Calculated properties

According to DFT-LDA, cubic PbRuO3 (Pm-3m) (remark: doubtful) has a volume of 11.9 Å^3/atom.
According to PET-OMat-S (machine-learned potential), RuFeNiAl (F-43m) has a volume of 12.7 Å^3/atom.
At the r2SCAN meta-GGA level, orthorhombic HfWSiGe (Pmmm) shows a volume of 16.3 Å^3/atom.
According to PET-OMat-S (machine-learned potential), cubic PdNiSi (F-43m) has a volume of 14.6 Å^3/atom.
At the DFT (PBEsol) level, Zn2SnGeO6 (R3) shows a volume of 10.4 Å^3/atom.
According to AM05, TiW (P4/mmm) has a volume of 16.1 Å^3/atom.
According to PET-OMAD-S (machine-learned potential), tetragonal Ti5CoSb2 (I4/mcm) (+1.5% equibiaxial strain in (100)) has a volume of 17.1 Å^3/atom.
At the DFT (PBEsol) level, orthorhombic AlGaB2N4 (Amm2) (+2% [001] uniaxial strain) shows a volume of 8.3 Å^3/atom.
According to RPBE, zinc-blende ZnSe (F-43m) (+1% biaxial strain in the (001) plane) has a volume of 25.6 Å^3/atom. Experiment gives unstrained ZnSe (F-43m) a volume of 22.76 Å³/atom (diffraction).
At the r2SCAN meta-GGA level, orthorhombic Mg3SeTe2 (C222) shows a volume of 27.6 Å^3/atom.
At the DFT (PBE) level, RuNiAl3 (I4mm) (+1% biaxial strain in the (110) plane) shows a volume of 13.6 Å^3/atom.
According to DFT (PBE), trigonal AuCuIn (P3m1) has a volume of 18.1 Å^3/atom.
According to DFT (PBEsol), tetragonal HfTiAg (I4mm) (+1% equibiaxial strain in (100)) has a volume of 18.4 Å^3/atom.
At the SevenNet-l3i5 (machine-learned potential) level, tetragonal Pt2Sb (P4/nmm) shows a volume of 18.7 Å^3/atom.
At the rigid-ion Morse (force field) level, Ca2TiSnO6 (Pmm2) (remark: doubtful) shows a volume of 12.2 Å^3/atom.
According to DFT-LDA, cubic BaCl2 (+0.5% [001] uniaxial strain) has a volume of 30.7 Å^3/atom. In the lab, unstrained BaCl2 (Fm-3m) shows a volume of 32.95 Å³/atom (diffraction).